DFT results

| formula | symmetry | case | experiment | method | remark | result |
|---|---|---|---|---|---|---|
| Hf2ZrTiS8 | P2/m | +4.5% uniaxial strain along [010] | - | r2SCAN+rVV10 | without LO-TO splitting | highest-frequency Γ mode without LO–TO splitting 346 cm^-1 |
| BCT-ZnO | - | +3% biaxial strain in the (001) plane, other dimensions held | unstrained ZnO (P63mc): electron mass = 0.27 m_e (mean value) | PBEsol | - | m_e* 0.13 m_0 |
| AlBN₂ | Cm | - | - | PBE | doubtful | direction-averaged hole mass m_h (harmonic mean) 0.956 m_0 |
| Ba3HfZr2O9 | Cmmm | -1.5% biaxial strain in the (001) plane | - | PBE | - | m_e* 0.46 m_0 |
| rocksalt YN | Fm3̄m | - | smallest direct gap = 1.45 eV (powder, optical absorption edge) | PBE | - | calculated smallest direct gap 0.611 eV |
| NaPb₃ | P4/mmm | - | - | PBEsol | doubtful: the k-mesh, or the interpolation on it, may be too coarse | G_H 8.64 GPa; Hill-averaged Young's modulus 24.10 GPa; single-crystal elastic constant C11 45.82 GPa; single-crystal elastic constant C12 38.79 GPa; single-crystal elastic constant C13 32.47 GPa; single-crystal elastic constant C33 47.32 GPa |
| WPt | Pmma | - | - | LDA | - | DOS within ~0.2 eV of E_F 0.649 states/eV per atom; Fermi velocity averaged over the Fermi surface 4.008 10⁵ m/s |
| Sn₃SiGe₂O₁₂ | P2 | - | - | PBEsol | - | average volume per atom 15.4 Å3/atom |
| 4H-SnSe₂ | - | - | SnSe2 (phase not stated): band gap = 1.0 eV (single crystal, indirect) | HSE06 | - | calculated bandgap energy 0.76 eV |
| CdHgBeTe₃ | P3m1 | - | - | TPSS | - | calculated bandgap energy 0.55 eV |
| PdCdSi | Fmmm | - | - | AM05 | doubtful: it includes the strain energy of another functional's geometry | formation energy per atom -0.21 eV per atom |
| TaSnO₄ | Cmmm | at 3 GPa | - | r2SCAN+rVV10 | - | DOS within ~0.2 eV of E_F 0.228 states/eV per atom |
| InAl₂PAs₂ | I4̄m2 | at 0.5 GPa | - | GFN1-xTB (tight binding) | - | average volume per atom 23.1 Å3/atom |
| HfZrO₄ | P4̄m2 | - | - | PBE0@PBE | - | calculated bandgap energy 6.98 eV |
| CrSbS₃ | - | 2D sheet, +2.4% biaxial strain in its plane | - | PBEsol | - | DOS within ~0.2 eV of E_F 0.500 states/eV per atom; spin polarization P close to the Fermi level 94.62 %; largest local spin magnetic moment μ_spin 2.740 μ_B; ΔE vs. the undeformed cell 4.774 meV atom⁻¹; average in-plane stress σ_2D (+ tensile, − compressive) 1.390 N/m |
| Ga₄AlP₅ | I4̄ | - | - | PBEsol | - | density ρ 3.792 g/cm3; average nearest-neighbor distance ⟨d_NN⟩ 2.357 Å; unit-cell parameter a 8.609 Å; cell length c 5.445 Å; ⟨d_NN⟩ (P site, 4-fold coordination) 2.358 Å |